First-principles data

## B1 cerium monotelluride, +1.5% biaxial strain in the (001) plane
GGA-PBEsol results
magnetic moment per atom: 0.49 μB per atom

## CoAg [P-6m2], -1% biaxial strain in the (11-20) plane
GGA-PBEsol results
magnetic moment per atom: 0.84 μB per atom

## MoV3O8 [C2/m, #12], +0.75% biaxial strain in the (001) plane
GGA-PBEsol results
magnetic moment per atom: 0.33 μB per atom

## AlWCo6 [P4/mmm, #123]
DFT-LDA results
magnetic moment per atom: 0.08 μB per atom

## Sr6Cr5PtO18 [P3m1, #156]
PBE+U results
magnetic moment per atom: 0.06 μB per atom

## MnCoNi2 [Pmmm, #47], -0.75% uniaxial strain along [010]
BLYP results
magnetic moment per atom: 1.54 μB per atom

## Fe3PtNi3 [R3m, #160], -1.2% biaxial strain in the (0001) plane
DFT-LDA results
magnetic moment per atom: 1.44 μB per atom

## K2MnCoF6 [P4/mmm], +2.4% uniaxial strain along [100]
HSE results
remark: not the ground state
magnetic moment per atom: 0.80 μB per atom

## Cr2OSI2 [Pmm2, #25]
SCAN results
magnetic moment per atom: 1.00 μB per atom

## FeCoNi2 [Pmm2, #25], +1% uniaxial strain along [001], other dimensions held
r²SCAN results
magnetic moment per atom: 1.52 μB per atom

## VTaO4 [I-4m2], -3% biaxial strain in the (110) plane
LAK results
magnetic moment per atom: 0.33 μB per atom

## CrFeCoZn [F-43m, #216]
GGA-PBEsol results
magnetic moment per atom: 1.67 μB per atom

## Sr2RuSnO6 [I4/m, #87], +1% uniaxial strain along [001]
GGA-PBEsol results
magnetic moment per atom: 0.20 μB per atom

## MoAu7 [Im-3m, #229]
r²SCAN results
magnetic moment per atom: 0.49 μB per atom

## CrFeCoNi [Pmm2, #25]
r²SCAN results
remark: doubtful
magnetic moment per atom: 0.65 μB per atom
lab value: Fe0.25Co0.25Ni0.25Cr0.25 (alloy, Fm-3m): saturation moment per atom = 0.24 μB (5 K, SQUID magnetometry)

## EuGa2Al2 [I4/mmm, #139]
GGA-PBE results
magnetic moment per atom: 1.40 μB per atom
lab value: saturation moment per atom = 1.4 μB (tetragonal ordered BaAl4-type, Al on 4d and Ga on 4e, single crystal, 1.8 K, magnetisation isotherms up to 7 T)